Computed values

formula, symmetry, functional, remark, calculated bandgap energy [eV], measured
Ga2Se2S, I4_1md, HSE06, -, 2.89, -
LiBaScTe3, Cmcm, HSE06, -, 1.27, -
Na3InF6, R-3, HSE06, -, 7.58, -
NiPt3Cu4, Immm, r2SCAN, -, 0.00, -
C2H3AgN3O4Re, P-1, HSE06, -, 4.02, -
MgZn2F6, P4_2/mnm, HSE06, -, 6.97, -
Pt5TlAs, P4/mmm, HSE06, -, 0.00, -
Mg4Ag2Ga, R-3m, r2SCAN, -, 0.00, -
C20H12F6O4, P-1, HSE06, -, 3.09, -
RbBiClF3, C2/m, HSE06, -, 5.31, -
TlPdUSe3, Cmcm, HSE06, -, 0.57, -
C13H12ClNO3S, P-1, r2SCAN+rVV10, -, 3.36, -
Ba2PO3N, Pnma, r2SCAN, -, 4.10, -
KNaPo, Pnma, HSE06, -, 1.94, -
Lu2GeO5, P2_1/c, GW (G0W0@r2SCAN), -, 6.24, -
Ca2LaCBi, P4/mmm, HSE06, -, 0.00, -
SrSb2B4O12, C2/c, HSE06, -, 5.44, -
C6H15Cu6NS5, P-1, HSE06, -, 2.51, -
NdCuSi, P63/mmc, HSE06, 4f levels left out, 0.00, -
Ce3AmZr4O14, R-3m, HSE06, -, 2.49, -
SrZn2P2, I4/mmm, HSE06, -, 0.93, "SrZn2P2 (P-3m1): band gap 1.7 eV (powder, diffuse reflectance)"
KNa2MnS4, I-42m, r2SCAN+rVV10, -, 1.18, -
La2Au3Al4Sb, P-4m2, r2SCAN, -, 0.00, -
Mn2IrN, P-6m2, r2SCAN, -, 0.00, -